First-principles data

BEEF-vdW run on tetragonal La2Zr2Cu2O [I4/mmm] finished: net spin moment = 0.00 μ_B/atom
r2SCAN+rVV10 run on W5Si3(110) [I4/mcm] with a Be(0001) [P63/mmc] overlayer, fit 2 finished: work of separation = 4.23 J/m², shortest nearest-neighbour distance across the interface = 2.24 Å, contact potential difference Φ(Be) − Φ(W5Si3) = 0.736 eV
r2SCAN+rVV10 run on hexagonal YCuSn [P63mc] finished: shear modulus of elasticity = 60 GPa, Young modulus = 146 GPa
DD-r2SCANH with spin-orbit coupling run on hexagonal Y3CuGeS7 [P63] finished: DD-r2SCANH minimum direct gap minus fundamental gap = 0.00 eV
r2SCAN+rVV10 run on Pt2Si(101) [I4/mmm] with a Mg(10-10) [P63/mmc] overlayer finished: work of separation = 2.63 J/m², shortest nearest-neighbour distance across the interface = 2.54 Å, contact potential difference Φ(Mg) − Φ(Pt2Si) = -1.38 eV
r2SCAN+rVV10 run on Nb4O5(101) [P42/nmc] with a Pt(100) [Fm-3m] overlayer, fit 3 finished: work of separation = 3.62 J/m², shortest nearest-neighbour distance across the interface = 2.43 Å, contact potential difference Φ(Pt) − Φ(Nb4O5) = 2.56 eV
r2SCAN+rVV10 run on Gd2BiO2(001) [I4/mmm] with an Al(100) [Fm-3m] overlayer, fit 3 finished: work of separation = 2.20 J/m², shortest nearest-neighbour distance across the interface = 3.01 Å, contact potential difference Φ(Al) − Φ(Gd2BiO2) = 0.307 eV
r2SCAN+rVV10 with HSE06 band edges run on TbAs(100) [Fm-3m]/LiI(100) [Fm-3m] interface (remark: this method failed a lab check: a barrier's change between two metals on one substrate; 4f levels left out) finished: φ_Bn = 2.82 eV, φ_Bp = 2.15 eV
r2SCAN+rVV10 with HSE06 band edges run on CuI(100) [F-43m]/Sb2Se3(100) [Pnma] junction finished: valence-band offset (CuI minus Sb2Se3) = 0.695 eV, conduction-band offset (CuI minus Sb2Se3) = 1.91 eV
r2SCAN+rVV10 run on Fm-3m Pt(110) on R3m NiS(02-21) finished: work of separation = 2.72 J/m², shortest nearest-neighbour distance across the interface = 2.25 Å, contact potential difference Φ(Pt) − Φ(NiS) = 0.131 eV
r2SCAN+rVV10 with HSE06 band edges run on Ti(10-10) [P63/mmc]/In2Ge2O7(110) [C2/m] interface (remark: this method failed a lab check: a barrier's change between two metals on one substrate) finished: φ_Bn = -0.244 eV, φ_Bp = 4.12 eV
r2SCAN+rVV10 with HSE06 band edges run on V(110)/Zr-ended orthorhombic perovskite-type CaZrO3(010) finished: φ_Bn = 1.67 eV
r2SCAN+rVV10 run on Os(0001) on NbC(001) (rock salt structure) finished: work of separation = 3.69 J/m², metal–substrate work of adhesion W_a (not exceeding 2σ_metal) = 3.69 J/m², contact angle θ = 89.3 degrees, interfacial distance = 1.27 Å
r2SCAN+rVV10 run on rock-salt titanium(IV) carbide [Fm-3m], partner: Ru(0001), face: (1 1 1) finished: W_ad on Ru(0001) (r²SCAN+rVV10) = 2.62 J/m², wetting ratio with the ruthenium (0001) surface calculated using r2SCAN with the rVV10 van der Waals correction = 0.41, interface energy with Ru(0001) (r2SCAN+rVV10) = 5.54 J/m²
r2SCAN+rVV10 with HSE06 band edges run on Ti(0001) [P63/mmc]/InGaO3(0001) [P63/mmc] interface (remark: this method failed a lab check: a barrier's change between two metals on one substrate) finished: φ_Bn = -0.385 eV, φ_Bp = 3.68 eV
r2SCAN+rVV10 run on AlGaN2(100) [Pmc21] [wurtzite (11-20)] with a Nb4AlC3(0001) [P63/mmc] overlayer (remark: this method failed a lab check: work of separation) finished: work of separation = 2.99 J/m²
r2SCAN+rVV10 run on WS2(0001) [P63/mmc] with an YScO3(110) [Pnma] overlayer finished: work of separation = 0.391 J/m², shortest nearest-neighbour distance across the interface = 2.99 Å, dipole potential step across the interface = -0.158 eV
r2SCAN+rVV10 run on RuSb2(010) [Pnnm] with a CaF2(111) [Fm-3m] overlayer finished: work of separation = 0.264 J/m², shortest nearest-neighbour distance across the interface = 3.21 Å, dipole potential step across the interface = -0.0366 eV
r2SCAN+rVV10 run on ZrO2(11-1) [P21/c] with a PtCoO2(01-12) [R-3m] overlayer finished: shortest nearest-neighbour distance across the interface = 1.86 Å, dipole potential step across the interface = 0.251 eV
r2SCAN+rVV10 run on SnO2(100) [P42/mnm] with a Ba2PCl(10-14) [R-3m] overlayer finished: work of separation = 1.25 J/m², shortest nearest-neighbour distance across the interface = 2.42 Å, dipole potential step across the interface = -2.81 eV
r²SCAN run on Ruddlesden-Popper dibarium stannate [I4/mmm] finished: cell volume per atom = 16.4 Å^3/atom; vs experiment: volume = 16.17 Å³/atom (diffraction)
r²SCAN run on V6C5 [P3112] finished: epitaxial strain on AlN(0001) at the optimal symmetry-conserving lattice match = 5.9 %, area of the smallest interface cell matching the AlN(0001) substrate to within 2% = 159 Å², ε_misfit for the best simple lattice match to AlN(0001) without symmetry breaking = 5.9 %, epitaxial strain on AlN(0001) (best simple match) = 5.9 %
r2SCAN+rVV10 run on MgAl2O4(110) [Fd-3m] with a K2Te(110) [Fm-3m] overlayer finished: work of separation = 0.773 J/m², shortest nearest-neighbour distance across the interface = 2.50 Å, dipole potential step across the interface = -1.52 eV
r²SCAN run on tistarite (dititanium trioxide) finished: shear modulus of elasticity = 96 GPa, Young modulus = 254 GPa; vs experiment: shear modulus = 94.5 GPa
r2SCAN+rVV10 with HSE06 band edges run on CoSi2(111) [Fm-3m]/NaCl(100) [Fm-3m] interface (remark: this method failed a lab check: a barrier's change between two metals on one substrate) finished: φ_Bn = 3.77 eV, φ_Bp = 2.92 eV
r2SCAN+rVV10 with HSE06 band edges run on P63mc ZnO(11-20) on P4/nmm SnO(001) finished: valence-band offset (ZnO minus SnO) = -1.64 eV, conduction-band offset (ZnO minus SnO) = 0.639 eV
r2SCAN+rVV10 with HSE06 band edges run on Cu3Al(100) [Pmmn]/PtS2(0001) [P-3m1] interface (remark: this method failed a lab check: a barrier's change between two metals on one substrate) finished: φ_Bn = 0.555 eV, φ_Bp = 0.645 eV
r2SCAN+rVV10 run on Fm-3m SrF2(110) on R-3m RbYS2(10-14), fit 2 finished: work of separation = 0.766 J/m², shortest nearest-neighbour distance across the interface = 2.33 Å, dipole potential step across the interface = -1.17 eV
r2SCAN+rVV10 run on BiTi8O7(010) [Cmmm] with a WC(10-11) [P-6m2] overlayer finished: work of separation = 4.14 J/m², shortest nearest-neighbour distance across the interface = 2.21 Å, contact potential difference Φ(WC) − Φ(BiTi8O7) = 1.05 eV
r2SCAN+rVV10 run on R-3c Al2O3(0001) on F-43m GaAs(111)B finished: work of separation = 1.62 J/m², shortest nearest-neighbour distance across the interface = 1.89 Å, dipole potential step across the interface = -0.823 eV
r2SCAN+rVV10 run on TiTc(100) [Pm-3m] with a LaS(100) [Fm-3m] overlayer finished: work of separation = 2.51 J/m², shortest nearest-neighbour distance across the interface = 2.44 Å, contact potential difference Φ(LaS) − Φ(TiTc) = -2.25 eV
r²SCAN run on orthorhombic Ta4Co5Si3 [Amm2] (remark: the magnetic order is undecided) finished: net spin moment = 0.07 μ_B/atom